## monoclinic ordered Na0.5Li0.5AsSe2 (space group #8), under uniaxial strain of +2% in the [010] direction
DFT-HSE06 results
computed band-gap energy: 0.8 eV

## tetragonal Mo1 O9 Te2 (space group #123)
PBEsol+U results
computed band-gap energy: 0.0 eV

## tetragonal O1 Pb4 Sb2 (space group #139)
r2SCAN+rVV10 results
computed band-gap energy: 0.0 eV

## AlBiFe2O6 (space group R3)
DFT-PBE results
computed band-gap energy: 0.5 eV

## β-Y2Si2O7 (space group #12)
DFT (LDA) results
computed band-gap energy: 4.7 eV

## tetragonal Nb1 O4 Sc1 (space group #115), in the YNbO4 lattice
DFT-PBEsol results
computed band-gap energy: 1.9 eV
lab value: unstrained Nb1 O4 Sc1 (monoclinic wolframite-type, P2/c): band gap = 4.8 eV (powder, UV-vis diffuse reflectance)

## NiSnCl6 (space group R3), on the lattice of NiSnBr6
r2SCAN0 results
computed band-gap energy: 4.7 eV

## triclinic Ge1 O8 Si2 Ti1 (space group #2), 12 GPa
LAK results
computed band-gap energy: 2.4 eV

## rhombohedral Cd1 S2 Sn1 (space group #160)
PBE0@PBE results
computed band-gap energy: 0.9 eV

## Ga2AlAs3 (space group I-4m2), +2% uniaxial strain along [110]
TPSS results
computed band-gap energy: 0.8 eV

## trigonal Se1 Ta1 Te3 W1 (space group #156)
DFT (LDA) results
computed band-gap energy: 0.0 eV

## cubic Al1 Bi1 O6 Sr2 (space group #225), 3 GPa
HSE06@PBE results
computed band-gap energy: 2.1 eV

## MgCd2O3 (space group Cmc21)
DFT-PBE results
computed band-gap energy: 0.6 eV

## trigonal In1 P6 Sc2 Y3 (space group #156)
WC results
computed band-gap energy: 0.0 eV

## orthorhombic Hf1 Pb2 S6 Sn1 (space group #25)
GLLB-SC results
computed band-gap energy: 0.9 eV

## InGa2P3 (space group R3)
revTPSS results
computed band-gap energy: 1.1 eV

## tetragonal Ge1 O4 Zr1 (space group #125)
LAK results
computed band-gap energy: 4.1 eV

## tetragonal O6 Pb2 Sn1 Zr1 (space group #123), in the Pb2SnTiO6 lattice
DFT-PBEsol results
computed band-gap energy: 2.4 eV

## ZrSi3O8 (space group P3), on the lattice of TiSi3O8
DFT-HSE06 results
computed band-gap energy: 6.8 eV

## monoclinic Fe2 Ni1 Pt1 (space group #10)
RPBE results
computed band-gap energy: 0.0 eV

## α-cristobalite-like CO2, 4 GPa
DFT-HSE06 results
computed band-gap energy: 8.9 eV

## trigonal ordered Mg0.25Zn0.75Se (space group #156)
HSE06@PBE results
computed band-gap energy: 2.3 eV

## YAlO3 (space group R-3)
HSE06@PBE results
computed band-gap energy: 6.6 eV

## orthorhombic Ge5 Si1 (space group #44), +1% (001) biaxial strain, out-of-plane dimension fixed
optB88-vdW results
computed band-gap energy: 0.0 eV